First-principles data

- Au5Sb [R32]: GGA-PBEsol calculated band gap 0.00 eV
- tetragonal InGaN2 [I-42d]: HSE calculated band gap 1.50 eV [observed: In0.5Ga0.5N (alloy, wurtzite, P63mc): band gap = 1.75 eV (film, 295 K, optical absorption)]
- chromium(III) bromide, atomically thin sheet, biaxial strain ε_∥ = +0.5%: HSE calculated band gap 2.91 eV
- GeSi5 [C2/m], -4.5% uniaxial strain along [010], other dimensions held: GFN1-xTB (tight binding) calculated band gap 0.00 eV